Calculated properties

When cubic Sc<sub>2</sub>GeTe<sub>4</sub> (Fd-3m) is calculated with r2SCAN+rVV10, the heat of formation is -0.96 eV/atom. We ran r2SCAN+U+rVV10 on tetragonal MgAu<sub>2</sub>O<sub>4</sub> (I4<sub>1</sub>/amd) and found that its heat of formation is -0.95 eV/atom. We ran DFT-HSE06 on monoclinic Ba<sub>6</sub>Y<sub>2</sub>Ga<sub>4</sub>O<sub>15</sub> (P2/c) and found that its heat of formation is -2.72 eV/atom. We ran r2SCAN+rVV10 on Cs2NaYBr6 (I4/m) and found that its heat of formation is -2.11 eV/atom. When Sr4Ti3O10 (I4/mmm) is calculated with DFT-r2SCAN, the heat of formation is -3.43 eV/atom. When cubic Ti<sub>3</sub>Zn<sub>2</sub>O (P4<sub>1</sub>32) is calculated with DFT-PBEsol, the heat of formation is -1.13 eV/atom. When orthorhombic TiNb<sub>2</sub>Si<sub>6</sub> (C222) is calculated with DFT-r2SCAN, the heat of formation is -0.54 eV/atom. We ran DFT-r2SCAN on tetragonal HfTi<sub>3</sub>P<sub>2</sub> (I4mm) and found that its heat of formation is -1.16 eV/atom. We ran B3LYP on In8GeSi7O28 (Cm) and found that its heat of formation is -2.34 eV/atom. When monoclinic rubidium lanthanum tungstate (C2/m) is calculated with DFT-r2SCAN, the heat of formation is -2.77 eV/atom. When ε-dititanium nitride (P4<sub>2</sub>/mnm) is calculated with DFT-r2SCAN, the heat of formation is -1.46 eV/atom. When it is measured, the formation enthalpy is -397.4 kJ/mol (handbook value quoted as experimental). We ran DFT-r2SCAN on orthorhombic Mn<sub>5</sub>Fe<sub>5</sub>Si<sub>6</sub> (Amm2) and found that its heat of formation is -0.34 eV/atom. We ran r2SCAN0 on rhombohedral Ba<sub>7</sub>Sr<sub>8</sub>VO<sub>16</sub> (R-3m) and found that its heat of formation is -2.79 eV/atom. We ran DFT-r2SCAN on CsSn4S8 (R-3m) and found that its heat of formation is -0.65 eV/atom. When cubic GaMo<sub>4</sub>Te<sub>4</sub>Se<sub>4</sub> (F-43m) is calculated with DFT-r2SCAN, the heat of formation is -0.55 eV/atom. When monoclinic silicon(IV) sulfide (P2<sub>1</sub>/c) is calculated with r2SCAN+rVV10, the heat of formation is -0.75 eV/atom. In the lab, SiS2 (Ibam) shows a formation enthalpy of -250.6 kJ/mol (298 K). When monoclinic Ga<sub>24</sub>TiSi<sub>7</sub>C<sub>8</sub>N<sub>24</sub> (Cm) is calculated with r2SCANh, the heat of formation is -0.61 eV/atom. We ran DFT-r2SCAN on tetragonal PdTeI (P4<sub>2</sub>/mmc) and found that its heat of formation is -0.36 eV/atom. When hexagonal Ti<sub>7</sub>Co<sub>3</sub> (P6<sub>3</sub>mc) is calculated with DFT-r2SCAN, the heat of formation is -0.13 eV/atom. We ran DFT-r2SCAN on monoclinic NbVSi<sub>4</sub> (P2) and found that its heat of formation is -0.47 eV/atom. We ran DFT-HSE06 on monoclinic Gd<sub>7</sub>BiNi<sub>8</sub>O<sub>16</sub> (C2/m) and found that its heat of formation is -2.27 eV/atom. We ran DFT-r2SCAN on ErFe3Ge2 (P63/mmc) and found that its heat of formation is -0.37 eV/atom. When trigonal Dy<sub>3</sub>P<sub>2</sub> (P-3m1) is calculated with rev-vdW-DF2, the heat of formation is -1.31 eV/atom. We ran DFT-r2SCAN on orthorhombic HfCo<sub>3</sub>Si<sub>2</sub> (Pmmn) and found that its heat of formation is -0.57 eV/atom.